First-principles data

[HISS] TiV3O6 (space group R3): average volume per atom = 10.2 A^3/atom
[DFT-r2SCAN] vacancy-ordered double perovskite Rb2SnCl6: average volume per atom = 29.3 A^3/atom; vs experiment: volume 28.94 Å³/atom (diffraction)